Ti₂S₃ [R3̄], +1.5% uniaxial strain along [11-20] / GGA-PBEsol / volume per atom: 17.0 A^3/atom
Sc₆S₂OSe₆ [Imm2] / GGA-PBEsol / volume per atom: 29.3 A^3/atom
Ru₂B₃ [P6₃/mmc] / r2SCAN+rVV10 / volume per atom: 9.3 A^3/atom [experiment: volume = 9.36 Å³/atom (diffraction)]
Mg3ZnO4 [Pmmm], +2% biaxial strain in the (100) plane / DFT-LDA / volume per atom: 9.5 A^3/atom
Ti₆NbAl₅ [Cmmm] / r²SCAN / volume per atom: 16.3 A^3/atom
Ca₂ZnSb₂ [C2/m] / GGA-PBEsol / volume per atom: 26.3 A^3/atom
ordered WS₀.₅Se₁.₂₅Te₀.₂₅ [P3m1] / r2SCAN+rVV10 / volume per atom: 20.5 A^3/atom
Ca₃Ta₂O₃S₄ [P6₃] / HSE12s / volume per atom: 18.6 A^3/atom
Ta8Co3NiAl12 [R-3m], at 2.5 GPa / EAM (force field) (remark: doubtful: it relaxed to a cell whose proportions differ from the given one's by over 8%) / volume per atom: 15.7 A^3/atom
Au₃Cu [Pm3̄m] / HSE / volume per atom: 16.3 A^3/atom [experiment: volume = 17.07 Å³/atom (diffraction)]
Ga₄TiO₈ [C2/m], at 6 GPa / GGA-PBEsol / volume per atom: 10.8 A^3/atom
Ni₅CuIn₉ [P31m] / r2SCAN+rVV10 / volume per atom: 17.5 A^3/atom
ordered Mg₀.₂₅Cd₀.₂₅Zn₀.₂₅Hg₀.₂₅Te [Pmm2] / PBEsol+D3(BJ) / volume per atom: 31.0 A^3/atom
LiAu₂Al [Fm3̄m] / HSE / volume per atom: 15.2 A^3/atom
Ag₄Au₅Zn [P2/m] / HSE / volume per atom: 17.3 A^3/atom
BaCa3Mg4Bi4H4 [I4mm] / PET-OMAD-S (machine-learned potential) / volume per atom: 22.4 A^3/atom
Hf₄CN₂ [P1] / r²SCAN / volume per atom: 13.5 A^3/atom
N-Nb2O5 [C2/m], -2.4% biaxial strain in the (001) plane / GGA-PBEsol (remark: doubtful: the cell isn't fully relaxed) / volume per atom: 13.5 A^3/atom [experiment: unstrained Nb2O5 (C2/c): volume = 11.91 Å³/atom (diffraction)]
NbNi2 [P63/mmc] / GGA-PBEsol / volume per atom: 12.5 A^3/atom
ordered AgCNTe₀.₅Se₀.₅ [P3m1] / r²SCAN / volume per atom: 27.6 A^3/atom
MoW₃NiSi₇ [Pmm2] / GGA-PBEsol / volume per atom: 15.0 A^3/atom
Mn3Co2Pt3Ni4 [P2/m] / GGA-PBEsol / volume per atom: 12.2 A^3/atom
Cu₂GeTe₃ [Imm2], at 2 GPa / PET-OMat-S (machine-learned potential) / volume per atom: 26.5 A^3/atom
Rb2PbSe2O8 [R-3m] / revTPSS / volume per atom: 16.6 A^3/atom
Ba₄RhP [C2/m] / GGA-PBEsol / volume per atom: 45.3 A^3/atom
AgCuSnTe₃ [P2₁/m], -1.6% uniaxial strain along [100] / r²SCAN / volume per atom: 26.3 A^3/atom
PdIn₅ [P4/mmm] / HSE / volume per atom: 25.3 A^3/atom
Nb7Mo [P4/mmm] / GFN1-xTB (tight binding) / volume per atom: 18.6 A^3/atom
PdS6Br2 [P-1], +0.5% uniaxial strain along [001] / rev-vdW-DF2 / volume per atom: 23.4 A^3/atom
In3Al3P4As2 [P3m1], +1% biaxial strain in the (0001) plane / PET-OMat-S (machine-learned potential) / volume per atom: 24.8 A^3/atom
Pd₂AgCu₃ [P4/mmm] / r²SCAN / volume per atom: 13.6 A^3/atom
Ir₅Ni [Amm2], at 4 GPa / MACE-MPA-0 (machine-learned potential) / volume per atom: 13.8 A^3/atom